Within MACE-MPA-0 (machine-learned potential), Hf₂Ti₂NbN₅ [Cm] (+2% [001] uniaxial strain, lateral dimensions fixed) is found to have an energy relative to the unstrained cell of 5.345 meV/atom and a uniaxial stress, positive in tension of 7.603 GPa.
Within MACE-MPA-0 (machine-learned potential), Rb₃PtO₂ [P4₂/mnm] is found to have a volume of 25.9 Å³ per atom.
Within rev-vdW-DF2, GaB₅N₃P₃ [P-6m2] (P = 0.5 GPa) is found to have a change in volume of -1.737 %.
HfZrO₄ [Cmmm] was studied in vdW-DF-cx, where its calculated smallest direct gap equals 3.694 eV.
ScVGe₄ [F222] (under biaxial strain of +1% in the (010) plane, other dimensions fixed) was studied in PET-OMat-S (machine-learned potential), where its energy relative to the unstrained cell equals 2.590 meV/atom and its mean in-plane stress, positive in tension equals 2.471 GPa.
Within PBE, HfC [P6₃mc] (initial structure: P63mc, variant 1) is found to have a volume of 15.7 Å³ per atom.
In the lab, MnPd2Sb (phase not stated) shows a saturation moment per atom of 1.1 μB. Within PBE, MnPd₂Sb [P4/mmm] (magnetic ordering: ferromagnetic) is found to have a magnetic moment of 1.04 μB per atom.
Within WC, WMo [Cmmm] (P = 6 GPa) is found to have a density of states within about 0.2 eV of the Fermi level of 0.538 states/eV per atom and a mean Fermi velocity of 8.053 10⁵ m/s.
In the lab, unstrained BaMnSb2 (I4/mmm) shows a volume of 31.22 Å³/atom (diffraction). Within PBEsol, BaMnSb₂ [I4/mmm] (biaxial ε_∥ = +1.2%, (100) plane) is found to have a volume of 29.2 Å³ per atom.
NaAgNb₂O₆ [R3] was studied in AM05, where its calculated smallest direct gap equals 2.118 eV.
In₂Ga₃N₅ [C2] (-3% uniaxial strain parallel to [010]) was studied in PET-MAD-S 1.6+D3(BJ) (machine-learned potential), where its energy relative to the unstrained cell equals 4.427 meV/atom and its uniaxial stress, positive in tension equals -3.508 GPa.
Within PBEsol, Ca₃BN₂Br₃ [R32] (biaxial ε_∥ = +3%, (0001) plane) is found to have an electron effective mass of 0.38 electron masses.